First-principles data

[HSE06@PBE] monoclinic SnGe3Se3Te in Pm, #6, +3.6% shear strain between [100] and [010]: calculated minimum direct band gap = 0.903 eV
[r2SCAN] hexagonal La2O3, +3% biaxial strain in the (0001) plane: calculated minimum direct band gap = 4.360 eV; vs measured: La2O3 (C-form, Ia-3): optical gap = 5.6 eV (film, onset of strong absorption, UV absorption edge)
[PW91] ZrSSe, sheet: calculated minimum direct band gap = 0.445 eV
[HSE06@PBE] w-BN, +1.5% uniaxial strain along [0001]: calculated minimum direct band gap = 9.768 eV; vs measured: BN (hexagonal (layered), P63/mmc): smallest direct gap = 6.42 eV (film, 300 K, photocurrent excitation spectroscopy)
[HSE06] ScSi2TaO8 in I-4m2, +2% uniaxial strain along [001]: calculated minimum direct band gap = 5.442 eV
[PBE0@PBE] Hf3S4Se2, nanosheet: calculated minimum direct band gap = 2.698 eV
[LDA] rhombohedral Na2TiMoO6 in R3, #146, -3% biaxial strain in the (0001) plane: calculated minimum direct band gap = 1.886 eV
[PBEsol] BiSbSe3, nanosheet: calculated minimum direct band gap = 1.012 eV
[HSE06@PBE] monoclinic LaLuAl2O6 in Pm, #6: calculated minimum direct band gap = 4.052 eV
[GW (G0W0 from PBE)] Ge2STe in Cm, -3% biaxial strain in the (100) plane, other dimensions held (remark: doubtful: the gap is so narrow that the bands may be crossed or inverted): calculated minimum direct band gap = 0.309 eV
[PBE+D3(BJ)] rhombohedral CdCl2 in R-3m, #166, +0.75% uniaxial strain along [1-100]: calculated minimum direct band gap = 3.590 eV; vs measured: unstrained CdCl2 (R-3m): band gap = 6.4 eV (single crystal, near-normal-incidence reflectance)
[GW (G0W0 from PBE)] orthorhombic TiSiO4 in Cmmm, #65, +1.5% biaxial strain in the (001) plane: calculated minimum direct band gap = 2.767 eV